DFT results

crystal	symmetry	case	theory	remark	result	experiment
BaMn2F6	P-31m	-	DFT (PBEsol)	-	formation energy -2.81 eV per atom	-
TaNbAsSb	Cm	-	PET-MAD-S 1.6 (machine-learned potential)	without LO-TO splitting	maximum zone-center phonon frequency (no LO-TO splitting) 264 cm-1	-
CaCd2AsSb	P3m1	on the lattice of CaMg2AsSb	DFT (PBEsol)	-	elastic stiffness coefficient c44 22.15 GPa; Poisson's ratio (Voigt–Reuss–Hill average) 0.290; polycrystalline longitudinal sound velocity 3.794 km/s; polycrystalline shear wave velocity 2.064 km/s; elastic Debye temperature θ_D 233.3 K	-
In3GaNSb3	Pm	-	PET-MAD-S 1.6 (machine-learned potential)	-	polycrystalline shear modulus in the Voigt-Reuss-Hill approximation 23.03 GPa; modulus of elasticity (Hill average) 60.30 GPa; Poisson's ratio (Voigt–Reuss–Hill average) 0.309; polycrystalline longitudinal sound velocity 3.729 km/s; polycrystalline shear wave velocity 1.960 km/s; elastic Debye temperature θ_D 216.3 K	-
PbGeP2	I-42d	-	LAK	-	computed direct band gap 0.593 eV	-
MgTaIr2	P4/mmm	-	hybrid DFT (HSE06)	-	softest optical mode frequency at q = 0 (negative if unstable) 109.8 cm-1	-
Mg2Y3Ga	P-3m1	-	DFT (LDA)	-	mean density of states in a window of roughly ±0.2 eV centred on E_F 1.013 states/eV per atom	-
antiperovskite Ba3SnO	-	uniaxial strain ε = +1.5% along [001]	DFT (PBEsol)	-	volume per atom 31.5 A^3/atom	unstrained Ba3SnO (Pm-3m): volume 32.34 Å³/atom (diffraction)
Y2C3N6	C2/m	-	DFT (PBEsol)	-	volume per atom 12.4 A^3/atom	-
Ga2P2Se3Te3	P2/m	-	r2SCAN+D3(BJ)	-	bulk modulus K 40 GPa	-
Sn4Cd4SeSTe6	P-1	-	PET-MAD-S 1.6 (machine-learned potential)	-	polycrystalline shear modulus in the Voigt-Reuss-Hill approximation 22.20 GPa; modulus of elasticity (Hill average) 57.32 GPa; Poisson's ratio (Voigt–Reuss–Hill average) 0.291; polycrystalline longitudinal sound velocity 3.395 km/s; polycrystalline shear wave velocity 1.843 km/s; elastic Debye temperature θ_D 200.2 K	-
C22H16N2	P2_1/c	-	DFT (LDA)	-	computed VBM–CBM gap 1.95 eV	-
PdTe5	C2/m	ε_biax = -1% in the (001) plane	PBEsol+SOC	-	mean density of states in a window of roughly ±0.2 eV centred on E_F 0.220 states/eV per atom	-
TaSi3C2Ge2	P-4m2	-	PET-MAD-S 1.6 (machine-learned potential)	-	elastic stiffness coefficient c44 16.95 GPa; Poisson's ratio (Voigt–Reuss–Hill average) 0.364	-
VMo2C2	R-3m	-	SevenNet-l3i5 (machine-learned potential)	-	elastic stiffness coefficient c44 96.26 GPa; Poisson's ratio (Voigt–Reuss–Hill average) 0.354; polycrystalline longitudinal sound velocity 6.992 km/s; polycrystalline shear wave velocity 3.326 km/s; elastic Debye temperature θ_D 495.2 K	-
Cu2Al3	P-3m1	-	PET-OMat-S (machine-learned potential)	-	volume per atom 14.9 A^3/atom	-
SrYF5	P4/mmm	lattice parameters set to SrLaF5 values	G0W0+BSE	-	E_b^exc of the direct-exciton ground state 1.475 eV; energy of the lowest optically active exciton 7.598 eV; n at 589 nm including e–h interaction 1.613	-
HgTe	F-43m	-	AM05	-	volume per atom 35.0 A^3/atom	volume 34.01 Å³/atom (diffraction)
La4Ir3Zn	Pmm2	+3% uniaxial strain along [100]	PET-MAD-S 1.6 (machine-learned potential)	-	volume per atom 24.4 A^3/atom	-
Hf2NbGeO8	Cmmm	-	MACE-MPA-0 (machine-learned potential)	-	volume per atom 12.0 A^3/atom	-
AsCl3	R-3	P = 8 GPa	PET-MAD-S 1.6+D3(BJ) (machine-learned potential)	-	volume per atom 20.7 A^3/atom	-
CsKI2O6	Pm	ε_biax = +0.75% in the (001) plane	DFT (PBEsol)	-	volume per atom 18.5 A^3/atom	-
NaHTe	P2_1/m	-	DFT (PBEsol)	without LO-TO splitting	maximum zone-center phonon frequency (no LO-TO splitting) 1945 cm-1	-
AuCu3	P4/nmm	-	DFT (r2SCAN)	-	formation energy 0.01 eV per atom	AuCu3 (L12, Pm-3m): formation enthalpy -26.8 kJ/mol, or -0.0694 eV/atom
ScPt2Cd	P4/mmm	-	DFT (r2SCAN)	-	formation energy -0.95 eV per atom	-
AgH2OCl	Pmma	ε_biax = -1% in the (001) plane	DFT (r2SCAN)	doubtful	hole effective mass m_h* harmonically averaged over directions 1.119 mₑ	-
Mn7Fe	Fm-3m	-	MACE-MPA-0 (machine-learned potential)	-	softest optical mode frequency at q = 0 (negative if unstable) -52.70 cm-1	-
Hg3ZnS2Te2	P3m1	-	SevenNet-0 (machine-learned potential)	-	polycrystalline shear modulus in the Voigt-Reuss-Hill approximation 9.59 GPa; modulus of elasticity (Hill average) 26.64 GPa; elastic stiffness coefficient c11 51.45 GPa; elastic stiffness coefficient c12 33.63 GPa; elastic stiffness coefficient c13 31.17 GPa; elastic stiffness coefficient c33 66.04 GPa	-
LaPt2Ni	P4/mmm	-	DFT (r2SCAN)	-	formation energy -0.64 eV per atom	-
Cu7Fe	Fm-3m	-	MS-PBEl	not the ground state	net spin moment 0.32 μB/atom	-
MoCu3S4	P-43m	-	PBEsol+SOC	-	net spin moment 0.11 μB/atom	-
Zr4AgC2Bi	P-6m2	-	vdW-DF-cx	-	mean density of states in a window of roughly ±0.2 eV centred on E_F 0.619 states/eV per atom	-